DFT results

Compound; Space group; System; Functional; Remark; Result; expt.
WC-type NbN; -; +0.5% biaxial strain in the (0001) plane; r²SCAN; -; lowest ω_opt(Γ) (< 0 if imaginary) 512.9 cm⁻¹; -
SrRuO3; C2/m; -; TPSS; -; density of states within about 0.4 eV of the Fermi energy 0.612 states/eV per atom; -
cubic LaB₆; No. 221; -; r2SCAN+D3(BJ); -; density of states within about 0.2 eV of the Fermi energy 0.120 states/eV per atom; -
trigonal Ga₂InNAs₂; No. 156; -; r²SCAN; -; calculated band gap Eg 0.00 eV; -
rhombohedral SnNi₂Sc₂Se; No. 160; on the lattice of Sc2Ni2SnTe; PBE; -; calculated band gap Eg 0.00 eV; -
trigonal SnSi₅; No. 156; -; PET-OMAD-S (machine-learned potential); -; "Voigt–Reuss–Hill shear modulus 38.18 GPa; E_VRH 98.02 GPa; C11 132.3 GPa; C12 49.15 GPa; C13 42.73 GPa; C33 145.4 GPa"; -
kagome Sn₆Mn₆Lu; -; +2% biaxial strain in the (0001) plane; MACE-MPA-0 (machine-learned potential); -; "strain-induced change in total energy 6.656 meV per atom; half-trace of the in-plane stress tensor (compression negative) 2.765 GPa"; -
NaCl-type SnS; -; -; PET-MAD-S 1.6 (machine-learned potential); -; Debye temperature from elastic constants 268.0 K; SnS (Pnma): Debye temperature 190 K (effective lattice temperature seen by Sn, high-temperature region, 119Sn Mössbauer recoil-free fraction)
β-CrPO4; Cmcm; -; LDA; "not the ground state; doubtful: it includes the strain energy of another functional's geometry"; ΔEf -2.37 eV per atom; -
trigonal GePbCSn; No. 156; -; PBEsol; -; V/N 22.1 Å3/atom; -
NbWMo2S8; P3m1; -1% biaxial strain in the (0001) plane; PBE+D3(BJ); -; V/N 17.3 Å3/atom; -
rhombohedral In₂Sc₂YN₅; No. 160; -; PBEsol; -; conduction-band effective mass 0.55 mₑ; -
vacancy-ordered double perovskite PtK₂Br₆; No. 225; -; LDA; -; "lowest ω_opt(Γ) (< 0 if imaginary) -35.56 cm⁻¹; optical anisotropy Δn (ne − no) 0.000"; -
LaCa; P4/mmm; -; PBE; -; V/N 39.3 Å3/atom; -
trigonal CdPt₂Se₃; No. 164; -; PET-OMat-S (machine-learned potential); -; incompressibility 55 GPa; -
westerveldite (FeAs); -; -1.5% biaxial strain in the (100) plane; LAK; -; highest spin magnetic moment among all atomic sites 1.845 μ_B; unstrained FeAs (orthorhombic MnP-type, Pnma): ordered moment 0.5 μB (powder, for Fe, 12 K, neutron diffraction)
hexagonal Cu₅W; No. 182; at 9 GPa; r²SCAN; -; calculated band gap Eg 0.00 eV; -
cristobalite-type BPO4; I-4; -1.5% uniaxial strain along [110]; PBE; -; static dielectric constant ε0 4.9; -
Mo₂SSe₃; -; 2D slab, +1% uniaxial strain along a shortest lattice vector; SevenNet-0 (machine-learned potential); -; lowest ω_opt(Γ) (< 0 if imaginary) 76.42 cm⁻¹; -
tetragonal CdSbAlS₄; No. 82; at 3 GPa; HSE06@PBE; -; calculated band gap Eg 0.58 eV; -
orthorhombic InSc₂N₃; No. 71; -1.2% uniaxial strain along [100]; PBE; -; conduction-band effective mass 0.42 mₑ; -
α-AlH₃; -; at 1.5 GPa; PET-MAD-S 1.6+D3(BJ) (machine-learned potential); without LO-TO splitting; highest phonon wavenumber at q = 0 (without LO–TO splitting) 2104 cm⁻¹; -
monoclinic InSc₅N₆; No. 12; -; LDA; -; calculated band gap Eg 0.56 eV; -
trigonal Al₃Ga₃As₅Sb; No. 156; -2% biaxial strain in the (0001) plane; PBEsol; -; lowest ω_opt(Γ) (< 0 if imaginary) 35.14 cm⁻¹; -
alpha-quartz SiO₂; No. 152; -1.5% biaxial strain in the (0001) plane, other dimensions held; PBE+D3(BJ); -; calculated band gap Eg 5.95 eV; unstrained SiO2 (quartz, P3121): band gap 9.0 eV (approximate)
SnSi4Ge5; Imm2; -1% biaxial strain in the (001) plane; GFN1-xTB (tight binding); doubtful: the gap is so narrow that the bands may be crossed or inverted; calculated direct gap Eg,dir 0.138 eV; -
PtZrSn₂S₄Se₄; -; 2D slab, +3% uniaxial strain in its plane, at right angles to a shortest lattice vector, other dimensions held; PBEsol; -; VBM depth below vacuum 5.89 eV; -
Fe8Co7Ni; P4/mmm; -3% biaxial strain in the (001) plane; PET-OMat-S (machine-learned potential); -; V/N 11.3 Å3/atom; -
monoclinic Ti₅ZrC₂N₂; No. 5; -; r²SCAN; -; "density 5.224 g/cm^3; average nearest-neighbour interatomic distance 2.112 angstrom; a 9.175 angstrom; unit cell dimension b 5.355 angstrom; lattice parameter c 5.882 angstrom; lattice angle β of the conventional cell 122.7 °"; -
cubic Li₄Nb₃Ti; No. 229; -3% biaxial strain in the (111) plane; r²SCAN; without LO-TO splitting; highest phonon wavenumber at q = 0 (without LO–TO splitting) 505 cm⁻¹; -
orthorhombic SnMoO₄; No. 65; -; LDA; -; total magnetic moment per atom 0.00 μB per atom; -
GaAlAsSb; R3m; -; PET-MAD-S 1.6+D3(BJ) (machine-learned potential); -; "Voigt–Reuss–Hill shear modulus 33.86 GPa; E_VRH 85.66 GPa; C11 111.2 GPa; C12 38.35 GPa; C13 30.66 GPa; C33 124.3 GPa"; -